Yb$_2$SnGe$_2$ [No. 127], aluminum at the germanium position ($\mathrm{Al_{Ge}}$), 1 in 12
functional: PBEsol
remark: doubtful: the average over energy may be far from the value at the Fermi level itself, and can even change the other way
density of states within about 0.4 eV of the Fermi level: 4.075 states/eV per atom

X1-lanthanum oxyorthosilicate, barium at the lanthanum position ($\mathrm{Ba_{La}}$) (7-fold site), 1 in 8
functional: r2SCAN+D3(BJ)-ATM
net spin moment of the cell: 1 μB
largest spin moment on one atom: 0.690 μB

Cd$_2$InSbO$_6$ [No. 146], aluminum at the cadmium position ($\mathrm{Al_{Cd}}$) (3-fold site), 1 in 6
functional: HSE06
calculated widest gap near the Fermi level: 1.836 eV
calculated gap between filled and empty levels: 0.000 eV

LuBiO$_4$ [No. 15], (0 1 0) face, 16.4 Å film
functional: HSE06
electron affinity: 5.9 eV

Heusler ScPd$_2$In [No. 225], (1 1 0) face, 4.6 Å film
functional: r2SCAN+SOC
remark: doubtful: it includes the strain energy of another functional's geometry
surface energy: 1.2 J/m²

CdO [P63/mmc], (11-20) surface, 9.6 Å film
functional: HSE06
electron affinity: 4.5 eV

In$_2$Al$_2$NP$_3$ [No. 156], neutral vacancy on the nitrogen sublattice ($\mathrm{V_{N}}$), 32-atom cell, from the pure elements
functional: LDA
remark: doubtful: it includes the strain energy of another functional's geometry
defect formation energy: 1.0 eV

Cs3GaF6 [R-3]
functional: HSE06
mean electron mass: 0.44 electron masses

HfTi$_2$NbN$_4$ [No. 99], arsenic at the nitrogen position ($\mathrm{As_{N}}$) (next to 1 Hf, 4 Nb and 1 Ti), 1 in 16
functional: BEEF-vdW
remark: doubtful: it includes the strain energy of another functional's geometry
substitution energy: 4.0 eV

melilite-type K$_2$CoV$_2$O$_7$, fluorine at the oxygen position ($\mathrm{F_{O}}$) (next to 2 V), 1 in 14
functional: PBEsol+U
net spin moment of the cell: 7 μB
largest spin moment on one atom: 2.727 μB

ilmenite-type magnesium titanate, iron at the titanium position ($\mathrm{Fe_{Ti}}$), 1 in 8
functional: B1WC
calculated gap between filled and empty levels: 2.587 eV

MgAgCu2 [I-4m2]
functional: r2SCAN
density of states within about 0.2 eV of the Fermi level: 0.287 states/eV per atom
mean Fermi velocity: 11.86 10⁵ m/s

gurimite (barium orthovanadate)
functional: HSE06
volume: 16 Å³ per atom
measured: volume 15.79 Å³/atom (diffraction)

Co$_3$Pt$_2$Ni$_4$ [No. 12]
functional: r2SCAN
remark: doubtful: it includes the strain energy of another functional's geometry
energy of formation: -0.1 eV per atom

Cr2B [I4/mcm]
functional: MACE-MPA-0 (machine-learned potential)
energy of formation: -0.4 eV per atom

LaYGaAl [F-43m]
functional: HSE06
density of states within about 0.4 eV of the Fermi level: 0.339 states/eV per atom

silver aluminum telluride [No. 122], iridium at the silver position ($\mathrm{Ir_{Ag}}$), 1 in 10
functional: r2SCAN+D3(BJ)-ATM
substitution energy: 2.5 eV

ordered CaSe$_{0.8}$Te$_{0.2}$ [No. 87]
functional: HSE12+SOC
calculated smallest direct gap: 3.450 eV

LaNiCu2 [P63/mmc]
functional: r2SCAN
density of states within about 0.4 eV of the Fermi level: 0.692 states/eV per atom

LaRhPdIn$_2$ [No. 129]
functional: BLYP
remark: doubtful: it includes the strain energy of another functional's geometry
energy of formation: -0.6 eV per atom

Sc$_3$AgIn$_2$ [No. 123]
functional: PET-MAD-S 1.6 (machine-learned potential)
bulk modulus: 71 GPa

Ni3Al [P63/mmc], neutral Al-on-Ni antisite, 24-atom cell, Ni-rich
functional: r2SCAN
defect formation energy: 0.7 eV

Ca$_2$Cu$_2$AsSb [No. 187], neutral hydrogen interstitial ($\mathrm{H_{i}}$), 24-atom cell, from the pure elements
functional: HSE06
remark: doubtful: it includes the strain energy of another functional's geometry
defect formation energy: 0.7 eV

MgVI$_4$ [No. 10]
functional: MS1
remark: doubtful: it includes the strain energy of another functional's geometry
energy of formation: -1.1 eV per atom